- T2-MgAl2C2, under biaxial strain of +1.2% in the (0001) plane: GGA-PBEsol average volume per atom 11.6 Å3/atom [experimental value: unstrained MgAl2C2 (P-3m1): volume = 11.49 Å³/atom (298 K, diffraction)]
- ZrSiC2 (R3m): LDA (VWN) m_h* (harmonic average over directions) 0.747 m0
- RuCo (#156): GGA-PBEsol density of states within about 0.2 eV of the Fermi energy 1.010 states/eV per atom, spin polarisation in the vicinity of the Fermi level -10.93 %
- ZnGeO2 (#36): SevenNet-l3i5 (machine-learned potential) average volume per atom 12.2 Å3/atom